Calculated properties

Au3 Ca2 Ga4 In1 (space group P4̄m2) by PET-OMat-S (machine-learned potential) → isotropic shear modulus μ (Hill approximation) 15.37 GPa, E_Hill 42.67 GPa, C11 73.50 GPa, C12 50.49 GPa, C13 60.93 GPa, C33 94.21 GPa
Co1 Mn1 Pt1 Zn1 (space group F4̄3m) by r2SCAN+rVV10 → electronic density of states near the Fermi level (within about 0.4 eV) 0.632 states/eV per atom, degree of spin polarisation around E_F -34.76 %, highest spin magnetic moment among all atomic sites 3.651 μB
double perovskite Cs₂NaBiCl₆, Se_Cl, on 1 of 18 sublattice sites by DFT (PBEsol) → theoretical widest DOS gap near the Fermi level E_F 2.945 eV; vs experiment: undoped Cs2NaBiCl6 (Fm-3m): optical gap 3.42 eV (UV-vis absorption)
Fe1 Pd12 Ti3 (space group P6̄m2), Bᵢ (q = 0), 48-site supercell by r2SCAN meta-GGA (remark: doubtful) → net spin magnetisation per cell 13.24 μB
B6 Nb2 Sc1 (space group P3̄1m), V_B (q = 0), pure-element reservoirs, 54-atom supercell by PET-MAD-S 1.6 (machine-learned potential) → formation energy 1.72 eV
Au1 Cs1 Se1 Te2 (space group C2/c), V_Cs (q = 0), 40-site supercell by WC → theoretical widest DOS gap near the Fermi level E_F 0.613 eV, theoretical E_gap (HOMO-LUMO) 0.000 eV
Fe14 Mn1 Zn1 (space group Cmmm), V_Fe (q = 0) (site 4 of 6), pure-element reservoirs, 32-atom supercell by MACE-MPA-0 (machine-learned potential) → formation energy 2.08 eV
Co3 Mo1 Si5(112̄0) surface (space group P3m1), thickness t = 5.7 Å by DFT (PBEsol) → E_surf 2.25 J/m²
Cd4 Se5 Sn1 (space group C2/m), V_Cd (q = 0) (site 1 of 2), 30-site supercell by DFT-LDA → electronic density of states near the Fermi level (within about 0.4 eV) 0.254 states/eV per atom
Cu3 Ir1(112̄0) surface (space group R3̄m), thickness t = 6.5 Å by DFT-LDA → electronic density of states near the Fermi level (within about 0.2 eV) 0.825 states/eV per atom
pyrite-type GeN₂, Si_N, on 1 of 16 sublattice sites by DFT (PBEsol) → ΔE_sub 4.03 eV
CdCN2 (space group R-3m), V substituting for Cd, 12.5% V by HLE16 → net spin magnetisation per cell 2.999 μB, highest spin magnetic moment among all atomic sites 2.912 μB
P5 Sc1 Y4 (space group I4/m), Oᵢ (q = 0), pure-element reservoirs, 30-atom supercell by SCAN+rVV10 (remark: doubtful: it includes the strain energy of another functional's geometry) → formation energy -2.27 eV
Pd1 Sr2 Zn1 (space group R3m), Pd_Zn (q = 0), pure-element reservoirs, 28-atom supercell by PET-MAD-S 1.6 (machine-learned potential) → formation energy -0.36 eV
Zr3TiNb3N8 (space group R-3m), neutral N vacancy (6-fold site), 30-atom cell by HSE06 hybrid DFT (remark: doubtful: the cells may differ in a second way, such as a distortion that only some of them made, so their differences needn't come from the stated change) → electronic density of states near the Fermi level (within about 0.4 eV) 0.281 states/eV per atom
Y3NbO7 (space group C2221) by SCAN (remark: doubtful: it includes the strain energy of another functional's geometry) → E_f -3.68 eV per atom